First-principles data

compound	symmetry	case	functional	remark	result	experiment
GeAsSe	Pnna	-	HSE06	-	computed min. direct gap 2.42 eV	-
LaCoSi3	I4mm	-	r2SCAN+rVV10	-	incompressibility 123 GPa	-
monoclinic Mg3TeSe2	#9	point defect Cr_Mg	the study of a defect in HSE06 (with r2SCAN+rVV10's lattice and size correction)	-	depth of the defect donor level from the conduction band edge (HSE06 hybrid functional) 2.51 eV; acceptor transition level of the defect above the valence band maximum (HSE06) 2.38 eV; deepest defect energy level above the VBM or below the CBM, whichever is closer (DFT-HSE06) 0.86 eV	-
chalcopyrite MgSiP2	-	gap: HSE06, wavelength: 589, thickness: 500	r2SCAN with independent particles and HSE06's gap, at long wavelengths	-	n(0) (IPA) 2.77; long-wavelength birefringence in the independent-particle approximation 0.025	-
ZnH2C4O4	C2/c	Cu on Zn's site	the study of a defect (r2SCAN, along one configuration coordinate)	-	FWHM of the defect emission band at 300 K 0.53 eV; HR factor of the defect 7.4	-
trigonal Ca24Ru5VO36	#147	-	r2SCAN, with HSE06's ε∞	-	low-frequency dielectric constant 16.9	-
kesterite-type Ag2ZnGeS4	-	-	HSE06 with spin-orbit coupling where it matters, at 300 K	-	HSE06 hole DOS mass 1.53 m_e	-
triclinic La7Ta8SbO8N16	#1	(1-10) surface	r²SCAN	-	surface energy σ 1.42 J/m^2	-
monoclinic Bi2In3GaSe9	#11	(101) surface	r2SCAN+rVV10	-	surface energy σ 0.32 J/m^2	-
orthorhombic MgScCrS4	#74	-	r²SCAN	-	theoretical density 2.93 g cm⁻³; energy relative to competing phases 27 meV/atom; E_coh 4.63 eV atom⁻¹	-
tetragonal PrScGe	#139	-	r²SCAN	-	theoretical density 5.66 g cm⁻³; energy relative to competing phases -45 meV/atom; D(EF) 0.49 per eV per atom	-
tetragonal ordered ZnSn0.5Ge0.5As2	#82	point defect La_Zn	a hydrogen-like model (on r2SCAN's band mass)	a hydrogen-like estimate	deepest defect energy level above the VBM or below the CBM, whichever is closer (DFT-HSE06) 0.00 eV; La donor level below the conduction band minimum (HSE06) 0.00 eV	-
tetragonal ErAgSb2	#129	-	r2SCAN+rVV10	4f moments left out	net magnetic moment μ 0.00 Bohr magnetons per atom	saturation moment per atom = 1.95 μB (in a saturating field, along c, 2 K, SQUID magnetometry)
orthorhombic Na2Al2Si3O10	#43	-	r²SCAN	-	mean atomic volume 15.4 Å^3/atom	Na2Al2Si3O10 (C2): volume = 12.96 Å³/atom (diffraction)
monoclinic LiAc2TaO6	#14	-	HSE06	-	computed min. direct gap 5.77 eV; computed E_gap with SO coupling 5.64 eV	-
triclinic Zn15OsO16	#1	(010) surface	r²SCAN	-	surface energy σ 0.88 J/m^2	-
rhombohedral La4Mg3Sn	#166	(01-18) surface	r2SCAN+rVV10	-	surface energy σ 0.94 J/m^2	-
tetragonal Ag3Hg2In3Te8	#81	-	r²SCAN	-	mean atomic volume 34.4 Å^3/atom	-
Ca3Mn2O7	Cmc21	-	r²SCAN	-	theoretical density 4.30 g cm⁻³; energy relative to competing phases 2 meV/atom; E_coh 5.45 eV atom⁻¹	-
orthorhombic MgGa2GeN4	#31	-	r2SCAN, with faces that a learned potential relaxed and DFT didn't	-	5 nm particle formation energy from slabs optimized with a machine learning potential rather than DFT -0.480 eV atom⁻¹	-
Sr3WO6	P21/c	-	r2SCAN+rVV10	-	theoretical density 6.17 g cm⁻³; energy relative to competing phases 12 meV/atom; E_coh 6.17 eV atom⁻¹	-
beta-AgGaO2	-	-	r2SCANh	-	computed min. direct gap 1.64 eV; computed E_gap with SO coupling 1.48 eV; theoretical density 6.42 g cm⁻³; energy relative to competing phases 72 meV/atom	band gap = 2.2 eV (powder), band gap = 2.19 eV (powder)
monoclinic Ag2ZnSnTeSe3	#8	-	HSE06	-	computed min. direct gap 0.48 eV	-
orthorhombic KBaVO4	#62	(001) surface	r2SCAN+rVV10	-	surface energy σ 0.69 J/m^2	-
monoclinic VNi4Ge	#12	-	r²SCAN	-	mean atomic volume 11.2 Å^3/atom	-
tetragonal ordered Mg0.25Zn0.75Se	#121	(110) surface, atoms: as cut	band alignment in G0W0 (on r2SCAN's bands)	from the mean of two faces 0.5 eV apart	IP (G0W0) 6.45 eV; E_vac − E_CBM (G_0W_0) 3.25 eV	-
tetragonal Ba5Sn3	#140	(001) surface	r²SCAN	-	surface energy σ 0.53 J/m^2	-
rhombohedral CuFeO2	-	-	HSE06	-	computed min. direct gap 1.62 eV; theoretical density 5.49 g cm⁻³; energy relative to competing phases 6 meV/atom	density = 5.52 g/cm³ (delafossite, synthetic)
monoclinic RbSH	#11	-	r2SCAN+rVV10	-	theoretical density 2.56 g cm⁻³; energy relative to competing phases 13 meV/atom; E_coh 3.00 eV atom⁻¹	-
rock-salt CaO	#225	-	r²SCAN	-	theoretical density 3.38 g cm⁻³; energy relative to competing phases -965 meV/atom; E_coh 5.68 eV atom⁻¹	density = 3.32 g/cm³ (theoretical density), cohesive energy = 257 kcal/mol
rhombohedral CrSi15N32	#148	-	r²SCAN	-	incompressibility 344 GPa	-
cubic MgFe7Co24	#221	-	r²SCAN	-	maximum local moment m_max 2.94 μ_B; magnetization 2.00 T; abs((N_↑ − N_↓)/(N_↑ + N_↓)) at EF 53 %; FM stabilisation energy against the most favourable competing order 56 meV per magnetic atom	-